Computed values

Task: estimate the SevenNet-0 (machine-learned potential) result for CuGeF6 (P-31c).
Answer: lowest optical phonon at the zone centre (negative if imaginary) -31.97 cm⁻¹

Q: What does r2SCAN give for In4Ga2AlP7 (R3m) (+1% uniaxial strain along [1-100])?
A: The volume is 23 Å³/atom.

Q: What does TM give for Ti3Cu2In3 (P-62m) ((0001) plane strained biaxially by -0.8%)?
A: The magnetic moment is 0.1 μB/atom.

Q: What does rev-vdW-DF2 give for Sn2Zn2TeSSe2 (P3m1) (at a pressure of 6 GPa)?
A: The calculated band gap is 0.0 eV.

Task: estimate the SevenNet-0 (machine-learned potential) result for La8Pd2Se2S3O (C2/m) (at a pressure of 4.5 GPa).
Answer: volume 25 Å³/atom

Task: estimate the rev-vdW-DF2 result for hexagonal boron nitride (uniaxial strain ∥ [1-100]: +1%) (remark: doubtful).
Answer: hole mass (harmonic mean over directions) 0.971 m_e

In the lab, UAu2 (P-3m1) shows a volume of 20.30 Å³/atom (diffraction).
Task: estimate the BEEF-vdW result for UAu2 (Cmmm).
Answer: volume 21 Å³/atom

Q: What does HSE06 give for HfCoGe2 (P4/nmm)?
A: The calculated band gap is 0.0 eV.

Q: What does r2SCAN give for TaNb2WCo8 (P3m1)?
A: The density of states within about 0.4 eV of the Fermi level is 1.404 states/eV per atom, the shear modulus (Hill average) is 114.5 GPa, the Young's modulus (Hill average) is 301.3 GPa, the elastic constant C11 is 470.7 GPa, the elastic constant C12 is 186.0 GPa and the elastic constant C13 is 168.4 GPa.

Task: estimate the HSE06 result for RbTaP2O8 (C2/m) (uniaxial strain ∥ [001]: +0.5%) (remark: doubtful).
Answer: hole mass (harmonic mean over directions) 3.552 m_e

Task: estimate the MS-PBEl result for Ga2Se2Te (I41md) (+0.5% biaxial strain in the (100) plane).
Answer: calculated band gap 2.0 eV

Q: What does MACE-MPA-0 (machine-learned potential) give for Ba4RhAu (C2/m)?
A: The shear modulus (Hill average) is 5.78 GPa, the Young's modulus (Hill average) is 14.71 GPa, the Poisson's ratio (Hill average) is 0.272, the longitudinal speed of sound in a polycrystal is 1.946 km/s, the transverse speed of sound in a polycrystal is 1.089 km/s and the elastic Debye temperature is 99.15 K.

Q: What does SevenNet-l3i5 (machine-learned potential) give for Tl2MnSiS4 (I-42m)?
A: The formation energy is -0.6 eV/atom.

Task: estimate the vdW-DF3-opt2 result for Mg2CuAlTe4 (I-42m).
Answer: calculated band gap 1.4 eV

Task: estimate the HSE06 result for PtCu6 (R-3) (remark: without LO-TO splitting).
Answer: highest zone-center phonon 215 cm-1

Task: estimate the AM05 result for zinc-blende mercury(II) sulfide (uniaxial strain ∥ [110]: +1.2%).
Answer: energy relative to the unstrained cell 0.508 meV/atom and uniaxial stress, positive in tension 0.519 GPa

Q: What does HSE06 give for Ni5AgIn9 (P31m)?
A: The volume is 18 Å³/atom.

Task: estimate the LDA result for Mo3VSe8 (P-6m2).
Answer: density of states within about 0.4 eV of the Fermi level 0.245 states/eV per atom, spin polarisation near the Fermi level -2.62 % and largest spin moment on one atom 0.396 μB

Q: What does r2SCAN give for ordered Sr0.25Ca1.75Ni (P1) ((100) plane strained biaxially by +1.5%)?
A: The lattice constant a is 7.269 Å, the lattice constant b is 7.367 Å, the lattice constant c is 7.933 Å, the density is 2.734 g/cm³, the mean distance to the nearest neighbour is 2.719 Å and the shortest distance from Ni to its first shell of neighbours is 2.308 Å.

Task: estimate the DSH result for SrCa4MgO6 (C2/m).
Answer: calculated smallest direct gap 7.006 eV and median energy of the optical transitions 12.68 eV

Q: What does r2SCAN give for 6H hexagonal perovskite Ba3SrTa2O9 ((0001) plane strained biaxially by +0.8%)?
A: The electron effective mass is 1.29 m_e.

Q: What does PBEsol+DMFT give for BaYFe4P4 (P4/mmm) (at a pressure of 3 GPa)?
A: The largest lasting moment of a d shell in the paramagnet is 0.214 μB, the largest instantaneous moment of a d shell is 1.676 μB and the mass enhancement of the quasiparticles is 1.272.

Task: estimate the PBEsol result for UCoP2 (P4/nmm) (remark: doubtful).
Answer: magnetic moment 0.4 μB/atom

Q: What does BEEF-vdW give for Ni12MgSi3 (P4/mmm)?
A: The formation energy is -0.3 eV/atom.

Task: estimate the PBEsol result for SrFeBi2O6 (R3).
Answer: formation energy -1.5 eV/atom

Q: What does PBEsol+DMFT give for NiCoSi (P4/nmm)?
A: The largest lasting moment of a d shell in the paramagnet is 0.295 μB, the largest instantaneous moment of a d shell is 1.383 μB and the mass enhancement of the quasiparticles is 1.469.

Task: estimate the HSE06 result for HfTiCu (P4/nmm).
Answer: density of states within about 0.2 eV of the Fermi level 0.346 states/eV per atom

Task: estimate the OFR2 result for WIr5 (Amm2) ((100) plane strained biaxially by -1.2%).
Answer: density of states within about 0.2 eV of the Fermi level 0.803 states/eV per atom

Q: What does PET-MAD-S 1.6 (machine-learned potential) give for HgSn3TeSe3 (Amm2)?
A: The formation energy is -0.3 eV/atom.

Task: estimate the r2SCAN result for InAl6BN8 (P3m1).
Answer: volume 10 Å³/atom

Task: estimate the r2SCAN result for BAl6P2As5 (Imm2) ((001) plane strained biaxially by +1%).
Answer: electron effective mass 0.34 m_e

Task: estimate the GW (G0W0 from r2SCAN) result for an atomically thin sheet of ordered GeSe0.5Te0.5 (ε_biax = -1.5% in plane).
Answer: calculated smallest direct gap 0.840 eV